Calculated properties

Ga3Al4P7 [R3], neutral P-on-Al antisite defect (site 2 of 2), supercell of 28 atoms by DFT-PBEsol => calculated widest band gap in the vicinity of the Fermi level 1.046 eV, calculated occupied-unoccupied gap 0.137 eV
Hf3PtAl3Ge2(10-10) surface [P-62m], thickness t = 17.6 Å by DFT-HSE06 => DOS within ~0.2 eV of EF 0.410 states/eV per atom
RhCo3Ni2Al6 [C2/m], (001) surface, 18.3 Å film by DFT-HSE06 => calculated energy gap 0.0 eV
Sc3RhGa2 [P4/mmm], neutral Sc-on-Ga antisite, 24-atom cell, from the pure elements by r²SCAN+SOC (remark: doubtful: it includes the strain energy of another functional's geometry) => defect formation energy 1.9 eV
TaVPd10 [C2/m] by SevenNet-0 (machine-learned potential) => shear sound speed (polycrystalline) 1.934 km s⁻¹, Debye temperature from elastic wave velocities 261.6 K
HfNi4Al3 [P4/mmm] by HSE12s => DOS within ~0.4 eV of EF 0.365 states/eV per atom
phi-AgIn2, Be on the In site, site fraction 1/16 by DFT-HSE06 => substitutional energy 1.5 eV
Sr5MgZn2 [Fmmm], neutral Mg-on-Zn antisite defect, pure-element reservoirs, 32-atom supercell by DFT-PBEsol => defect formation energy 0.4 eV
Ti2Cu3Al [P63/mmc] by DFT-HSE06 => DOS within ~0.4 eV of EF 0.403 states/eV per atom, spin polarisation of the electronic states near the Fermi level -3.06 %, largest single-site spin moment (m_max) 1.373 μB
MgCu2Zn4 [R-3m], (10-11) surface, 10.8 Å film by MACE-MPA-0 (machine-learned potential) (remark: doubtful: the cells may differ in a second way, such as a distortion that only some of them made, so their differences needn't come from the stated change) => surface energy per unit area 0.8 J m⁻²
Mg2Si(100) surface [P4/nmm], thickness t = 6.2 Å by r²SCAN+rVV10 => vacuum work function 4.0 eV
InAl3As2Sb2 [P3m1], Sn on the As site (next to 4 Al), site fraction 1/8 by DFT-r2SCAN => unit-cell parameter a 4.249 Å, length of lattice vector c 14.21 Å, ⟨d⟩ from the doped site to its 4 NNs 2.616 Å, volume change per atom 1.411 %
Au5Ag(10-10) surface [P-62m], thickness t = 8.6 Å by r²SCAN+SOC => DOS within ~0.2 eV of EF 0.269 states/eV per atom
ZrS2Br2 [C2/m], freestanding sheet, number of layers: 2 by r²SCAN+D3(BJ) => cleavage energy Ecl 0.2 J m⁻²
Mg2Ir2Al(100) surface [Immm], thickness t = 7.8 Å by DFT-HSE06 => calculated energy gap 0.0 eV
zircon-type LuVO4 [I41/amd], (100) surface, 10.5 Å film by DFT-HSE06 => calculated energy gap 4.4 eV [expt.: LuVO4 (I41/amd): optical gap = 3.76 eV (at an unstated temperature, by optical absorption, on a single crystal)]